Simulation summary

Task: estimate the r²SCAN result for A15 Ta3Ge.
Answer: volume 17 Å³ per atom

Q: What does PET-OMat-S (machine-learned potential) give for intermetallic TiRhCu4 [F-43m]?
A: The volume is 13 Å³ per atom.

Q: What does r²SCAN give for SrCu2O2 [I41/amd]?
A: The volume is 15 Å³ per atom.

Q: What does PET-OMat-S (machine-learned potential) give for Co4ZrTiSi4 [P4/mmm] (1 + 1 superlattice)?
A: The volume is 13 Å³ per atom.

Task: estimate the PET-OMat-S (machine-learned potential) result for MnFeW2P4 [P-6m2] (2 + 2 superlattice).
Answer: volume 13 Å³ per atom

Task: estimate the MACE-MPA-0 (machine-learned potential) result for intermetallic MoWPt4Pd4 [P2/m] (superlattice, 1/1 stacking).
Answer: volume 15 Å³ per atom

Task: estimate the PET-MAD-S 1.6 (machine-learned potential) result for Hf2GaC [R-3m].
Answer: volume 16 Å³ per atom

Task: estimate the HSE06 result for francium cesium platinum hydride (FrCsPtH2) [I4mm] (superlattice, 3/3 stacking).
Answer: volume 28 Å³ per atom

Task: estimate the r²SCAN result for lanthanum scandium zirconium phosphide (LaScZr2P4) [P21/m] (superlattice, 2/2 stacking).
Answer: volume 21 Å³ per atom

Task: estimate the PET-OMat-S (machine-learned potential) result for intermetallic Sc2RuLi [Fm-3m].
Answer: volume 17 Å³ per atom

Task: estimate the r²SCAN result for silver aluminum gallium sulfide (Ag2AlGaS4) [P3m1] (superlattice, 1/1 stacking).
Answer: volume 19 Å³ per atom

Q: What does PET-OMat-S (machine-learned potential) give for strontium nickel germanide (SrNi2Ge) [R-3m]?
A: The volume is 19 Å³ per atom.

Q: What does PET-OMat-S (machine-learned potential) give for intermetallic La2Au8InAg [P-4m2] (superlattice, 1/1 stacking)?
A: The volume is 21 Å³ per atom.

Q: What does PBEsol give for Mg2TiVIr2Zn2 [P-4m2] (superlattice, 1/1 stacking)?
A: The volume is 15 Å³ per atom.

Q: What does PET-MAD-S 1.6 (machine-learned potential) give for VW2Si3C6 [P3m1]?
A: The volume is 11 Å³ per atom.

Q: What does r²SCAN give for AgAu [Pmma] (1 + 1 superlattice)?
A: The volume is 17 Å³ per atom.

Q: What does r²SCAN give for BaAg2SbAs [I4mm] (superlattice, 3/3 stacking)?
A: The volume is 26 Å³ per atom.

Task: estimate the PBEsol result for intermetallic InAu2Bi [Amm2].
Answer: volume 22 Å³ per atom

Task: estimate the vdW-DF3-opt1 result for NbSeS [P3m1] (superlattice, 3/3 stacking).
Answer: volume 20 Å³ per atom

Q: What does PBEsol give for hafnium carbide (Hf2C) [Fd-3m]?
A: The volume is 16 Å³ per atom.

Task: estimate the PET-OMat-S (machine-learned potential) result for TaMoMnGe [F-43m].
Answer: volume 15 Å³ per atom

Task: estimate the PBEsol result for intermetallic Ru3Co2Cu [P3m1].
Answer: volume 12 Å³ per atom

Task: estimate the PBEsol result for Pd2TeSeS2 [P21] (superlattice, 4/4 stacking).
Answer: volume 21 Å³ per atom

Task: estimate the PBEsol result for ordered Mo0.5W0.5Pt2 [Pmmm] (superlattice, 1/1 stacking).
Answer: volume 15 Å³ per atom

Task: estimate the r²SCAN result for Y5P [R-3m].
Answer: volume 31 Å³ per atom

Q: What does SevenNet-l3i5 (machine-learned potential) give for lanthanum potassium fluoride (LaKF4) [P4/mmm]?
A: The volume is 18 Å³ per atom.

Q: What does MACE-MPA-0 (machine-learned potential) give for HgCdSTe [R3m]?
A: The volume is 32 Å³ per atom.

Q: What does GFN1-xTB (tight binding) give for InGaAs2 [P3m1] (3 + 3 superlattice)?
A: The volume is 25 Å³ per atom.

Q: What does HSE06 give for AlN [F-43m]?
A: The volume is 10 Å³ per atom.
When AlN (P63mc) is measured, the volume is 10.43 Å³/atom (diffraction).

Q: What does rev-vdW-DF2 give for Ga4TeSeS2 [P3m1] (superlattice, 2/2 stacking)?
A: The volume is 25 Å³ per atom.

Q: What does PET-MAD-S 1.6 (machine-learned potential) give for intermetallic PdAuSn8 [P2/c] (superlattice, 2/2 stacking)?
A: The volume is 25 Å³ per atom.

Q: What does r²SCAN give for Cd3Hg3S4Se2 [P1] (superlattice, 2/2 stacking)?
A: The volume is 27 Å³ per atom.